| crystal | symmetry | functional | remark | top zone-centre optical mode [cm^-1] | experimental value |
|---|---|---|---|---|---|
| CrGe2F6 | C2/c | r2SCAN+U+rVV10 | without LO-TO splitting | 569 | - |
| Cs2NaVF6 | C2/m | r2SCAN+U | without LO-TO splitting | 552 | - |
| NaNd(SO4)2·H2O | P3121 | DFT-r2SCAN | has imaginary modes; without LO-TO splitting | 3790 | - |
| layered perovskite IrSr2O4 | - | DFT-r2SCAN | without LO-TO splitting | 702 | highest zone-centre phonon 693 cm⁻¹ (layered perovskite (Ruddlesden-Popper n=1), single crystal, 50 K, Raman scattering) |
| ordered Mg0.5Hg0.5S | R3m, No. 160 | DFT-r2SCAN | without LO-TO splitting | 330 | - |
| Ni3Te2 | P21/m, No. 11 | DFT-r2SCAN | without LO-TO splitting | 238 | - |
| M-type TaTbO4 | - | DFT-r2SCAN | without LO-TO splitting | 821 | - |
| GeAs4Se7 | P-3m1, No. 164 | r2SCAN+rVV10 | has imaginary modes; without LO-TO splitting | 252 | - |
| FeMoO4Cl | P4/nmm | r2SCAN+U | without LO-TO splitting | 990 | - |
| AgIrF5 | C2/c | DFT-r2SCAN | without LO-TO splitting | 598 | - |
| Y2Ge2O7 | C2/m, No. 12 | DFT-r2SCAN | without LO-TO splitting | 963 | - |
| GaBa2AsO | P21/m, No. 11 | r2SCAN+rVV10 | without LO-TO splitting | 500 | - |
| SnCu3F8 | C222, No. 21 | DFT-r2SCAN | has imaginary modes; without LO-TO splitting | 563 | - |
| ordered Hf0.8Ti0.2C | I4/m, No. 87 | DFT-r2SCAN | without LO-TO splitting | 661 | - |
| WAl2MnO8 | Cmmm, No. 65 | r2SCAN+U | without LO-TO splitting | 895 | - |
| K2HAsO4·6H2O | Cc, No. 9 | DFT-r2SCAN | without LO-TO splitting | 3572 | - |